Calculated properties

We ran PBEsol on TaMoN2 [P3m1] and found that its lattice constant a is 5.725 Å and its c-axis length is 5.743 Å.

When a film with its surfaces parallel to the (110) planes of barium chloride (ca. 10 Å thick) is calculated with PBE, the EA is 1.44 eV.

We ran rev-vdW-DF2 on a 2D sheet of CdI2-type manganese iodide (thickness 1 layer) (remark: not the ground state) and found that its theoretical energy gap is 0.91 eV. In experiments on MnI2 (P-3m1), the band gap is 4.4 eV (film, 1 layer, scanning tunnelling microscopy and spectroscopy).

We ran PBEsol on Sn<sub>2</sub>AuPd [No. 164] and found that its formation energy from the elements is -0.40 eV/atom.

When SnPbCl<sub>4</sub> [No. 166] is calculated with PBE, the lattice constant a is 4.958 Å, the c-axis length is 24.28 Å, the volumetric mass density is 4.508 g cm⁻³, the average distance from each atom to its closest neighbor is 3.020 Å and the mean Sn–neighbor distance (8 nearest neighbors) is 3.022 Å.

When the (001) surface of Sr2MnO4 [I4/mmm] (12.5 Å film) is calculated with PBE (remark: not the ground state), the net spin moment is 0.43 Bohr magnetons per atom.

We ran PBE on Ca<sub>2</sub>F<sub>3</sub>Cl [No. 160] and found that its effective mass of electrons is 0.56 mₑ.

When BiBa<sub>4</sub>As [No. 63] is calculated with r²SCAN+D3(BJ) (remark: doubtful: it includes the strain energy of another functional's geometry), the formation energy from the elements is -0.99 eV/atom.

When Li<sub>2</sub>HCl [No. 166] is calculated with PBE, the harmonic average of the effective mass of holes over crystal directions is 0.775 mₑ.

When the (10-10) surface plane of Al<sub>2</sub>InScO<sub>6</sub> [No. 164] (5.6 Å thick film) is calculated with PBEsol, the IP is 6.42 eV.

When Ag<sub>2</sub>KPS<sub>4</sub> [No. 23] is calculated with MACE-MPA-0 (machine-learned potential), the average volume per atom is 23.4 A^3/atom. Measurements on Ag2KPS4 (I-42m) find a volume of 22.56 Å³/atom (diffraction).

When a sheet of W2Se3Te [Pmn21] (2 layers) is calculated with rev-vdW-DF2, the harmonic average of the effective mass of holes over crystal directions is 0.488 mₑ.

When a Pb substitutional on Bi (site 1 of 3) in a sheet of Bi<sub>3</sub>SbTe<sub>6</sub> (sublattice concentration 1/6) is calculated with PBE (remark: doubtful: the moment doesn't fit the electron count, so bands are partly filled on this k-mesh), the net magnetic moment of the simulation cell (spin only) is 0.776 μB and the largest single-site spin moment (m<sub>max</sub>) is 0.083 μB.

When Nb4VSe8 [P63/mmc] is calculated with HSE06, the largest single-site spin moment (m<sub>max</sub>) is 1.944 μB.

We ran LDA on a neutral vacant Si site in silica [No. 152] (supercell size: 27 atoms) and found that its average outward displacement of the defect's nearest neighbors is -0.192 Å and its maximum host-atom displacement Δr<sub>max</sub> is 0.696 Å.

We ran SevenNet-0 (machine-learned potential) on the (1 0 0) surface plane of titanium dioxide-B (5.9 Å thick film) and found that its surface energy is 0.40 J/m². When TiO2 (rutile, P42/mnm) is measured, the mean surface energy is 2.2 J/m² (calorimetry).

We ran PET-MAD-S 1.6 (machine-learned potential) on GaInS<sub>2</sub> [No. 160] (remark: doubtful: it includes the strain energy of another functional's geometry) and found that its formation energy from the elements is -0.73 eV/atom.

We ran MACE-MPA-0 (machine-learned potential) on CdZnCa<sub>2</sub>O<sub>4</sub> [No. 111] and found that its modulus of rigidity (Hill average) is 21.44 GPa, its E<sub>VRH</sub> is 59.04 GPa, its maximum zone-centre vibrational frequency of the computational cell is 445.0 cm-1, its Poisson's ratio (Voigt–Reuss–Hill average) is 0.377, its longitudinal acoustic velocity (polycrystalline average) is 5.136 km/s and its aggregate shear-wave velocity V<sub>S</sub> is 2.284 km/s.

We ran PBE on the (1 0 0) surface plane of Ga<sub>2</sub>RbCsS<sub>4</sub> [No. 5] (14.1 Å thick film) and found that its IP is 5.01 eV.

We ran r²SCAN on Si<sub>2</sub>GeSn [No. 156] and found that its theoretical HOMO-LUMO energy gap ΔE<sub>HL</sub> is 0.000 eV.

We ran optB88-vdW on the (0 0 1) surface plane of RuFe [No. 227] (7.3 Å thick film) (remark: not the ground state) and found that its spin polarization near E<sub>F</sub> is -0.93 % and its largest single-site spin moment (m<sub>max</sub>) is 2.672 μB.

We ran PBEsol on C substituting for N in a sheet of BN (25% C) and found that its net magnetic moment of the simulation cell (spin only) is 1 μB and its largest single-site spin moment (m<sub>max</sub>) is 0.452 μB.

We ran MACE-MPA-0 (machine-learned potential) on Pt2SiGe [Pmc21] and found that its formation energy from the elements is -0.57 eV/atom.

We ran r²SCAN on a neutral vacant Ni site in Cu<sub>2</sub>Ni [No. 71] (supercell of 27 atoms, under copper-rich conditions) and found that its defect formation enthalpy ΔH<sub>f</sub> is 1.13 eV.